First-principles data

At the DFT-r2SCAN level, Fe3Si (Pm-3n, #223) shows a largest site-resolved magnetic moment of 2.65 μB, a net magnetization of 1.91 T, an abs((N_↑ − N_↓)/(N_↑ + N_↓)) at EF of 10 % and an energy gain of the FM state over the most stable alternative spin configuration of 174 meV per magnetic atom. Experiment gives Fe3Si (Fm-3m) an ordered moment of 1.2 μB (for Fe) and a saturation magnetisation of 1.24 T.
At the DFT-r2SCAN level, GdB2 (P6/mmm, #191) shows a largest site-resolved magnetic moment of 7.09 μB, a net magnetization of 2.31 T, an abs((N_↑ − N_↓)/(N_↑ + N_↓)) at EF of 37 % and an energy gain of the FM state over the most stable alternative spin configuration of 17 meV per magnetic atom.
At the DFT-r2SCAN level, GaMg6O8 (Fm-3m, #225) shows a largest site-resolved magnetic moment of 0.16 μB, a net magnetization of 0.08 T and an abs((N_↑ − N_↓)/(N_↑ + N_↓)) at EF of 100 %.
According to DFT-HSE06, CuGeO3 (Pmma, #51) (remark: the magnetic order is undecided) has a largest site-resolved magnetic moment of 0.76 μB and a net magnetization of 0.00 T.
At the r²SCAN+rVV10 level, MnNbO5 (P4/n) shows a largest site-resolved magnetic moment of 1.32 μB, a net magnetization of 0.00 T and an energy gain of the FM state over the most stable alternative spin configuration of -46 meV per magnetic atom.
At the DFT-r2SCAN level, Sc2TiFe5Co (P-3m1) shows a largest site-resolved magnetic moment of 2.62 μB, a net magnetization of 0.92 T and an abs((N_↑ − N_↓)/(N_↑ + N_↓)) at EF of 25 %.
According to r²SCAN+rVV10, ZrSc2C2 (R-3m, #166) (remark: the magnetic order is undecided) has a largest site-resolved magnetic moment of 0.03 μB, a net magnetization of 0.03 T and an abs((N_↑ − N_↓)/(N_↑ + N_↓)) at EF of 10 %.
At the r²SCAN+D4 level, YbSbSe3 (P21/c) (remark: the magnetic order is undecided) shows a largest site-resolved magnetic moment of 0.31 μB, a net magnetization of 0.00 T, an abs((N_↑ − N_↓)/(N_↑ + N_↓)) at EF of 0.00 % and an energy gain of the FM state over the most stable alternative spin configuration of -0.5 meV per magnetic atom.
According to r²SCAN+U, Fe2O3 (C2/c, #15) has a largest site-resolved magnetic moment of 3.96 μB, a net magnetization of 0.53 T and an energy gain of the FM state over the most stable alternative spin configuration of -271 meV per magnetic atom. Experimentally, Fe2O3 (α, R-3c) has an ordered moment of 4.9 μB (for Fe). Experimentally, Fe2O3 (γ (maghemite)) has a saturation magnetisation of 0.503 T (bulk).
According to DFT-r2SCAN, Co6Sc12Sb (Im-3, #204) (remark: the magnetic order is undecided) has a largest site-resolved magnetic moment of 0.67 μB, a net magnetization of 0.03 T, an abs((N_↑ − N_↓)/(N_↑ + N_↓)) at EF of 56 % and an energy gain of the FM state over the most stable alternative spin configuration of 2 meV per magnetic atom.
At the r²SCAN+rVV10 level, Fe2ThSi (Cmcm, #63) (remark: the magnetic order is undecided) shows a largest site-resolved magnetic moment of 2.18 μB, a net magnetization of 0.00 T and an abs((N_↑ − N_↓)/(N_↑ + N_↓)) at EF of 0.00 %.
According to r²SCAN+U, Fe2SiO4 spinel has a largest site-resolved magnetic moment of 3.50 μB, a net magnetization of 0.00 T and an energy gain of the FM state over the most stable alternative spin configuration of -6 meV per magnetic atom. In experiments on Fe2SiO4 (olivine, Pnma), the ordered moment is 4.27 μB (for Fe, 40 K, neutron powder diffraction).
At the DFT-r2SCAN level, Al7FeAg16B8O32 (I-4, #82) (remark: the magnetic order is undecided) shows a largest site-resolved magnetic moment of 3.64 μB, a net magnetization of 0.08 T and an energy gain of the FM state over the most stable alternative spin configuration of 0.0 meV per magnetic atom.
According to r²SCAN+U+rVV10, CrLiF6 (Pna21, #33) (remark: the magnetic order is undecided) has a largest site-resolved magnetic moment of 0.87 μB, a net magnetization of 0.12 T and an energy gain of the FM state over the most stable alternative spin configuration of 0.0 meV per magnetic atom.
At the r²SCAN+U level, LiZn5Ni24O30 (C2/m) shows a largest site-resolved magnetic moment of 1.66 μB, a net magnetization of 0.01 T, an abs((N_↑ − N_↓)/(N_↑ + N_↓)) at EF of 14 % and an energy gain of the FM state over the most stable alternative spin configuration of -66 meV per magnetic atom.
According to DFT-r2SCAN, AlVIr2 (Fm-3m, #225) has a largest site-resolved magnetic moment of 1.66 μB, a net magnetization of 0.00 T, an abs((N_↑ − N_↓)/(N_↑ + N_↓)) at EF of 0.00 % and an energy gain of the FM state over the most stable alternative spin configuration of -27 meV per magnetic atom.